{"formula": "RuOS", "sg": "Pmn21", "case": "-0.8% biaxial strain in the (001) plane", "xc": "HSE06@PBE", "calculated Eg (direct) [eV]": 2.835}
{"formula": "BaTiO3", "sg": "Pm-3m", "case": "on the lattice of SrTiO3", "xc": "GW (G0W0 from PBE)", "calculated Eg (direct) [eV]": 3.288, "measured": "unstrained BaTiO3 (Pm-3m): band gap = 3.41 eV (thermal gap from high-temperature equilibrium conductivity (above 600 C), conductivity minimum vs PO2)"}
{"formula": "w-BN", "sg": "P63mc", "case": "+1.5% biaxial strain in the (0001) plane", "xc": "HSE06@PBE", "calculated Eg (direct) [eV]": 9.644, "measured": "BN (hexagonal (h-BN), P63/mmc): smallest direct gap = 6.45 eV (film, doped, 300 K, photocurrent excitation spectroscopy)"}
{"formula": "39R-SiC", "sg": "R3m", "case": "+3% biaxial strain in the (11-20) plane, other dimensions held", "xc": "GFN1-xTB (tight binding)", "calculated Eg (direct) [eV]": 2.863, "measured": "unstrained SiC (3C, F-43m): smallest direct gap = 6.0 eV (298 K)"}
{"formula": "Cs2Pb2BrCl5", "sg": "I4/mmm", "xc": "HSE06@PBE", "calculated Eg (direct) [eV]": 2.483}
{"formula": "SnTiSr2O6", "sg": "Pmm2", "xc": "GW (G0W0 from PBE)", "calculated Eg (direct) [eV]": 4.435}
{"formula": "CuCsO", "sg": "Cmcm", "xc": "GGA-PBE", "calculated Eg (direct) [eV]": 1.106}
{"formula": "SiGe2N4", "sg": "P21/m", "xc": "GGA-PBEsol", "calculated Eg (direct) [eV]": 2.935}